Formula; Symmetry; System; Functional; Remark; Result; experimental value
SrLaCuO4; #107; biaxial ε∥ = +3%, (001) plane; r2SCAN; -; "unit-cell parameter a 3.959 Å; cell parameter along the c axis 12.13 Å; ρ 6.186 g/cc; average nearest-neighbour interatomic distance 2.102 Å; shortest bond length from La to its first coordination sphere 2.324 Å; longest center-to-vertex distance in the La coordination polyhedron 2.814 Å"; -
VSnSe4; #10; -; PBE+D3(BJ); -; "unit-cell parameter a 5.707 Å; lattice parameter b 3.531 Å; cell parameter along the c axis 6.668 Å; ρ 6.005 g/cc; average nearest-neighbour interatomic distance 2.540 Å; conventional unit cell angle β 92.27 deg"; -
AlAsS2Se2; P-4; -; PBE+D3(BJ); -; "unit-cell parameter a 6.097 Å; cell parameter along the c axis 8.394 Å; ρ 3.448 g/cc; average nearest-neighbour interatomic distance 2.288 Å; shortest bond length from Al to its first coordination sphere 2.277 Å; longest center-to-vertex distance in the Al coordination polyhedron 2.416 Å"; -
Pt6GaAl; P4/mmm; at 1.5 GPa; PBEsol; -; "unit-cell parameter a 3.873 Å; cell parameter along the c axis 7.747 Å; ρ 18.11 g/cc; average nearest-neighbour interatomic distance 2.727 Å"; -
ordered AlAs0.875Sb0.125; #6; biaxial ε∥ = -1%, (001) plane; PBEsol; -; "unit-cell parameter a 9.573 Å; lattice parameter b 4.011 Å; cell parameter along the c axis 9.752 Å; ρ 3.828 g/cc; average nearest-neighbour interatomic distance 2.459 Å; shortest bond length from Sb to its first coordination sphere 2.590 Å"; -
ordered Mg0.4Cd0.6S0.2Te0.8; #8; -0.8% axial strain in the [010] direction; PBE; -; "unit-cell parameter a 15.07 Å; lattice parameter b 4.503 Å; cell parameter along the c axis 11.15 Å; ρ 4.687 g/cc; average nearest-neighbour interatomic distance 2.715 Å; shortest bond length from Cd to its first coordination sphere 2.602 Å"; -
KHg2; #74; -; PBE; doubtful; "unit-cell parameter a 5.370 Å; cell parameter along the c axis 9.425 Å; average nearest-neighbour interatomic distance 3.319 Å; shortest bond length from Hg to its first coordination sphere 3.139 Å; longest center-to-vertex distance in the Hg coordination polyhedron 3.240 Å"; a = 5.16, b = 8.1, c = 8.77 Å (diffraction, on the paper's own axes)
thortveitite-type Cd2As2O7; C2/m; -1.2% uniaxial strain along [001]; PBEsol; -; "unit-cell parameter a 7.006 Å; lattice parameter b 9.156 Å; cell parameter along the c axis 4.847 Å; ρ 5.306 g/cc; average nearest-neighbour interatomic distance 1.800 Å; shortest bond length from Cd to its first coordination sphere 2.235 Å"; Cd2As2O7 (C2/m): a = 6.945, b = 9.037, c = 4.853 Å (X-ray diffraction, on the paper's own axes)
Ta3Mn5B2; #127; -; PBE; -; "unit-cell parameter a 8.815 Å; cell parameter along the c axis 3.046 Å"; -
GeSiN2O; #9; -; PBEsol; -; "unit-cell parameter a 9.148 Å; lattice parameter b 5.646 Å; cell parameter along the c axis 4.991 Å; ρ 3.730 g/cc; average nearest-neighbour interatomic distance 1.699 Å; conventional unit cell angle β 90.69 deg"; -
RuCo2Ni2Si10; #107; -; PBEsol; -; "unit-cell parameter a 3.784 Å; cell parameter along the c axis 27.44 Å; ρ 5.218 g/cc; average nearest-neighbour interatomic distance 2.309 Å; shortest bond length from Si to its first coordination sphere 2.275 Å; longest center-to-vertex distance in the Si coordination polyhedron 2.705 Å"; -
MgNi2O3; #164; biaxial ε∥ = -1%, (0001) plane; PBEsol; -; "unit-cell parameter a 2.941 Å; cell parameter along the c axis 7.182 Å; ρ 5.854 g/cc; average nearest-neighbour interatomic distance 2.076 Å; shortest bond length from Mg to its first coordination sphere 2.073 Å; longest center-to-vertex distance in the Mg coordination polyhedron 2.073 Å"; -